Calculated properties

| formula | symmetry | theory | remark | atomic volume [Å3/atom] | measured |
|---|---|---|---|---|---|
| HfIrCuAl | F-43m, No. 216 | PET-OMAD-S (machine-learned potential) | - | 15.1 | - |
| AgSnSb | F-43m | AM05 | - | 25.4 | - |
| K2Ag2GeSe4 | Fddd, No. 70 | r2SCAN | - | 28.1 | - |
| Pd9SnPb2 | P-3m1 | MACE-MPA-0 (machine-learned potential) | - | 17.2 | - |
| Nb2CuAl3 | R-3m, No. 166 | PET-OMat-S (machine-learned potential) | - | 15.3 | - |
| Zr2VFe3 | P63/mmc | MACE-MPA-0 (machine-learned potential) | - | 15.0 | - |
| Zr5Ni2Pt | P-4m2, No. 115 | PBEsol | - | 17.7 | - |
| Ti4FePd3 | P4/mmm | PET-OMat-S (machine-learned potential) | - | 15.0 | - |
| Cu3NiV4O14 | P1, No. 1 | HSEsol | - | 13.0 | - |
| InGaAlTe4 | I-4, No. 82 | r2SCAN-L | doubtful: it relaxed to a cell whose proportions differ from the given one's by over 8% | 34.6 | - |
| Sn6Ge2Te5Se3 | Immm, No. 71 | r2SCAN | - | 29.0 | - |
| YAgTe2 | P-421m | r2SCAN | - | 29.9 | - |
| Zr4NiGa | P4/mcc, No. 124 | HSE06 | - | 19.4 | - |
| cadmium iodide (CdI2) | C2/m, No. 12 | r2SCAN+D3(BJ) | - | 36.2 | CdI2 (P3m1): volume 35.48 Å³/atom (diffraction) |
| Cu | R-3m | r2SCAN+D3(BJ) | - | 11.2 | Cu (Fm-3m): volume 11.49 Å³/atom (180 K, diffraction) |
| YScC3N6 | Cm, No. 8 | MACE-MPA-0 (machine-learned potential) | - | 12.2 | - |
| InPd2SbBi | C2/m, No. 12 | optB88-vdW | - | 23.9 | - |
| RhCo4 | I4/mmm, No. 139 | MACE-MPA-0 (machine-learned potential) | - | 11.7 | - |
| BaSrCaLaTe4 | P2/m | r2SCAN | - | 36.6 | - |
| Ga4AlN2P3 | Cm, No. 8 | r2SCAN | - | 16.5 | - |
| In4N3As | P3m1, No. 156 | PBEsol | - | 18.1 | - |
| Be2Si2As3P | C2, No. 5 | r2SCAN | - | 18.3 | - |
| γ-nickel | - | CHGNet 0.3.0 (machine-learned potential) | - | 10.8 | volume 10.94 Å³/atom (diffraction) |
| Ga5N3As2 | C2, No. 5 | HSE06 | - | 15.1 | - |
| HfZr2AuN | P4/mmm, No. 123 | optB86b-vdW | - | 17.2 | - |
| PdSnF6 | R-3m, No. 166 | r2SCAN | - | 13.0 | - |
| Nb4Cr4Sn | Imm2, No. 44 | PET-OMat-S (machine-learned potential) | - | 15.7 | - |
| cubic tin telluride | - | rev-vdW-DF2 | - | 33.5 | volume 31.45 Å³/atom (diffraction) |
| Cs2AlHF4 | P4/mmm, No. 123 | r2SCAN | - | 20.6 | - |
| NaAgIn2Te4 | I-42m, No. 121 | PBEsol | - | 34.9 | - |
| CaLaIr4As4 | P4/mmm, No. 123 | PET-OMat-S (machine-learned potential) | - | 19.5 | - |
| AgAuC2N2S2 | Cc, No. 9 | r2SCAN | - | 18.9 | - |